First-principles data

According to DFT-r2SCAN, trigonal F6 La1 Na1 Sr1 in P3, No. 143 has a net magnetization of 0.00 μB/atom. At the DFT-r2SCAN level, monoclinic Cs2 Se3 Sn1 in C2/m, No. 12 shows an a-axis lattice thermal conductivity at room temperature (r2SCAN, phonon BTE) of 0.24 W/(m K), a κ<sub>L</sub> along b at room temperature (r2SCAN, phonon BTE) of 0.34 W/(m K), a κ<sub>L</sub> along c at room temperature (r2SCAN-BTE) of 0.22 W/(m K), a κ-weighted median phonon MFP (r2SCAN, BTE, 300 K) of 3.7 nm, a κ<sub>L</sub> (avg., isotopically pure, 300 K, r2SCAN-BTE) of 0.29 W/(m K) and a four-phonon scattering rate of heat-carrying phonons normalized to their total rate at room temperature (Boltzmann equation, r2SCAN functional) of 31.1 %. At the strained cells' stresses (r2SCAN+rVV10) level, rhombohedral As1 Bi3 Te6 in R3m, No. 160 shows a longitudinal modulus used as AMSET input of 56 GPa. In the lab, Ba2PbO4 (I4/mmm) shows a volume of 17.44 Å³/atom (diffraction). At the DFT-r2SCAN level, K2NiF4-type barium orthoplumbate shows a cell volume per atom of 17.8 Å³ per atom. According to DFT-HSE06, orthorhombic Pt2 Sm5 Te2 in Cmce, No. 64 (remark: 4f levels left out) has a calculated energy band gap of 0.00 eV. At the r2SCAN with independent particles and r2SCANh's gap, where absorption reaches 1 per μm level, orthorhombic Ge1 O4 Ti1 in Cmmm, No. 65 (gap: own, wavelength: 589, thickness: 500) (remark: 0.71 eV above the gap) shows a photon energy at α = 1 × 10⁴ cm⁻¹ of 3.35 eV. According to DFT-HSE06, trigonal Ir2 P2 Sr1 in P3<sub>2</sub>21, No. 154 has a calculated energy band gap of 0.64 eV. At the Meep, on r2SCAN level, cubic Cr2 Ru1 in Fd-3m, No. 227 shows a dense-line contrast of the mask of 91.4 % and a reticle-induced offset in best focus between two pitches of 15.2 nm. According to r2SCAN+rVV10, orthorhombic Br3 Rb1 Zn1 in Cmc2<sub>1</sub>, No. 36 has a cell volume per atom of 32.1 Å³ per atom. According to r2SCAN+rVV10, tetragonal La2 Sc1 Si2 in P4/mbm, No. 127 has a theoretical density of 4.96 g/cm3, an energy relative to the most stable decomposition products of 9 meV atom⁻¹, an energy of cohesion of 5.22 eV/atom and an electronic DOS g(E<sub>F</sub>) of 0.60 per eV per atom. According to DFT-HSE06, tetragonal Ca1 In1 N1 in P4/nmm, No. 129 has a calculated energy band gap of 0.00 eV. At the DFT-r2SCAN level, ZrTaB4 in P6/mmm shows a cell volume per atom of 9.7 Å³ per atom. At the r2SCAN+rVV10 level, tetragonal Ge1 Mg1 Rb2 Te4 in I-42m, No. 121 shows a K<sub>0</sub> of 21 GPa. According to r2SCAN+U+rVV10, Co3Sb4O6F6 in R3 has a net magnetization of 0.00 μB/atom. According to r2SCAN+U, Na3Cu2FeO6 in C2/m has a shear modulus of elasticity of 58 GPa and a Young's modulus E of 144 GPa. According to DFT-r2SCAN, orthorhombic Al1 Au1 Y2 in Amm2, No. 38 has a formation energy from the elements of -0.69 eV/atom.